Simulation summary

r2SCAN meta-GGA run on RbTl3(SeO4)2 (space group P-3m1) finished: E_f = -1.06 eV atom⁻¹
r2SCAN meta-GGA run on tetragonal KMnIrAs₂ (potassium manganese iridium arsenide) (space group I4̄m2) finished: E_f = -0.52 eV atom⁻¹
r2SCAN meta-GGA run on tetragonal NpOSe (space group P4/nmm) finished: E_f = -2.74 eV atom⁻¹
r2SCAN meta-GGA run on orthorhombic intermetallic Sr₈In₂Sn (space group Immm) finished: E_f = -0.36 eV atom⁻¹
r2SCAN meta-GGA run on tetragonal intermetallic MnPdAuZn (space group I4̄m2) finished: E_f = -0.41 eV atom⁻¹
r2SCAN meta-GGA run on orthorhombic CsSrHgF₆ (cesium strontium mercury fluoride) (space group Imma) finished: E_f = -2.66 eV atom⁻¹
r2SCAN meta-GGA run on triclinic intermetallic Pd₄Au₂Ga (space group P1) finished: E_f = -0.30 eV atom⁻¹
r2SCAN+rVV10 run on Mg8InBi6 (space group R-3) finished: E_f = -0.25 eV atom⁻¹
r2SCAN meta-GGA run on hexagonal intermetallic Ti₂PdPtAl₂ (space group P6̄m2) finished: E_f = -0.84 eV atom⁻¹
r2SCAN meta-GGA run on Ta4Mo3Rh (space group Pmmm) finished: E_f = -0.31 eV atom⁻¹
r2SCAN meta-GGA run on Ca2CoZnC (space group P4/mmm) finished: E_f = -0.07 eV atom⁻¹
r2SCAN meta-GGA run on hexagonal intermetallic ScAgAl (space group P6₃/mmc) finished: E_f = -0.38 eV atom⁻¹
r2SCAN meta-GGA run on monoclinic CuSbS₂ (space group Cc) finished: E_f = -0.29 eV atom⁻¹; vs measured: CuSbS2 (Pnma): formation enthalpy -127 kJ/mol (at 298 K, by electromotive force measurements)
r2SCAN meta-GGA run on hexagonal CeHTe (space group P6₃/mmc) finished: E_f = -1.38 eV atom⁻¹
r2SCAN meta-GGA run on monoclinic intermetallic Sr₄Rh₂Ga₃ (space group C2/m) finished: E_f = -0.51 eV atom⁻¹
r2SCAN meta-GGA run on Y2Ni2In3 (space group C2/m) finished: E_f = -0.48 eV atom⁻¹
r2SCAN meta-GGA run on orthorhombic BaSr₂F₈ (barium strontium fluoride) (space group Immm) finished: E_f = -3.40 eV atom⁻¹
r2SCAN meta-GGA run on monoclinic intermetallic V₆Rh₅Pd (space group Pm) finished: E_f = -0.39 eV atom⁻¹
r2SCAN+U+rVV10 run on KTiCl4 (space group C2/c) finished: E_f = -2.00 eV atom⁻¹
r2SCAN+rVV10 run on triclinic C₇H₁₃ClOPdS (space group P1̄) finished: E_f = -0.24 eV atom⁻¹
r2SCAN+rVV10 run on orthorhombic GeS₂ (space group Fdd2) finished: E_f = -0.39 eV atom⁻¹; vs measured: GeS2 (P21/c): formation enthalpy -125 kJ/mol (at 298 K, by fluorine bomb calorimetry)
r2SCAN+rVV10 run on tetragonal Na₂Mg₂BiAs (sodium magnesium bismuth arsenide) (space group P4mm) finished: E_f = -0.63 eV atom⁻¹
r2SCAN meta-GGA run on orthorhombic intermetallic Ti₂VAl (space group Cmcm) finished: E_f = -0.29 eV atom⁻¹
r2SCAN meta-GGA run on Rb2TlRhF6 (space group Fm-3m) finished: E_f = -2.37 eV atom⁻¹
r2SCAN meta-GGA run on monoclinic K₂AgCu₃F₁₂ (potassium silver copper fluoride) (space group Cm) finished: E_f = -2.00 eV atom⁻¹
r2SCAN meta-GGA run on monoclinic Ga₃LaCaOS₆ (space group P2₁) finished: E_f = -1.68 eV atom⁻¹
r2SCAN meta-GGA run on tetragonal CeCo₉Si₄ (cerium cobalt silicide) (space group I4/mcm) finished: E_f = -0.39 eV atom⁻¹
r2SCAN meta-GGA run on rhombohedral intermetallic Ti₂Co₃Ga₂ (space group R3̄m) finished: E_f = -0.35 eV atom⁻¹
r2SCAN meta-GGA run on monoclinic CmPN₃ (space group P2₁) finished: E_f = -0.85 eV atom⁻¹
r2SCAN+U+rVV10 run on rhombohedral CrCl₃ (space group R3̄) finished: E_f = -1.43 eV atom⁻¹; vs measured: CrCl3 (hexagonal): formation enthalpy -563.2 kJ/mol (298 K)
r2SCAN meta-GGA run on monoclinic Ca₂BiInO₆ (calcium bismuth indium oxide) (space group P2₁/c) finished: E_f = -2.17 eV atom⁻¹
r2SCAN meta-GGA run on La4CuAl (space group P21/m) finished: E_f = -0.19 eV atom⁻¹